First-principles data

thorium nitride fluoride in R-3m; r2SCAN, at 300 K with vibrations; volume at 300 K with vibrations by r2SCAN 15.89 Å³ per atom
zinc blende magnesium telluride; r2SCAN+rVV10, at 300 K with vibrations; volume at 300 K with vibrations by r2SCAN 33.62 Å³ per atom [observed: MgTe (P63mc): volume 33.00 Å³/atom (diffraction)]
BeLi6O4 in P63mc; r2SCAN, at 300 K with vibrations; volume at 300 K with vibrations by r2SCAN 7.81 Å³ per atom
B4C3ScZr4 in P-3m1; r2SCAN, at 300 K with vibrations; volume at 300 K with vibrations by r2SCAN 11.80 Å³ per atom
NiOs3Sc2 in R-3m; r2SCAN, at 300 K with vibrations; volume at 300 K with vibrations by r2SCAN 15.89 Å³ per atom
CoReTb in Imma; r2SCAN, at 300 K with vibrations; volume at 300 K with vibrations by r2SCAN 17.41 Å³ per atom
AlMoO4 in C2/m; r2SCAN, at 300 K with vibrations; volume at 300 K with vibrations by r2SCAN 9.92 Å³ per atom
O6Sc2W in P42/mnm; r2SCAN, at 300 K with vibrations; volume at 300 K with vibrations by r2SCAN 11.82 Å³ per atom
nickel monosulfide in Fm-3m; r2SCAN, at 300 K with vibrations; volume at 300 K with vibrations by r2SCAN 14.23 Å³ per atom [observed: NiS (R3m): volume 13.96 Å³/atom (diffraction)]
Be3Al2Si6O18 in P6/mcc; r2SCAN, at 300 K with vibrations; volume at 300 K with vibrations by r2SCAN 11.76 Å³ per atom [observed: volume 11.64 Å³/atom (diffraction)]
Cu3In in P63/mmc; r2SCAN, at 300 K with vibrations; volume at 300 K with vibrations by r2SCAN 14.08 Å³ per atom
Al3Ga2Lu3O12 garnet; r2SCAN, at 300 K with vibrations; volume at 300 K with vibrations by r2SCAN 10.98 Å³ per atom
B2C14Ca in Cmmm; r2SCAN, at 300 K with vibrations; volume at 300 K with vibrations by r2SCAN 11.76 Å³ per atom
magnesium thioaluminate in Cmcm; r2SCAN, at 300 K with vibrations; volume at 300 K with vibrations by r2SCAN 23.08 Å³ per atom [observed: MgAl2S4 (Pnma): volume 19.10 Å³/atom (diffraction)]
PdTl in P63/mmc; r2SCAN, at 300 K with vibrations; volume at 300 K with vibrations by r2SCAN 21.97 Å³ per atom
Ag2F4Li3 in R-3m; r2SCAN, at 300 K with vibrations; volume at 300 K with vibrations by r2SCAN 10.61 Å³ per atom
Ni3P2 in C2/m; r2SCAN, at 300 K with vibrations; volume at 300 K with vibrations by r2SCAN 11.87 Å³ per atom
Hf2ZrO3 in P-62m; r2SCAN, at 300 K with vibrations; volume at 300 K with vibrations by r2SCAN 12.65 Å³ per atom
Hf3Ni2Ta in Fd-3m; r2SCAN, at 300 K with vibrations; volume at 300 K with vibrations by r2SCAN 17.43 Å³ per atom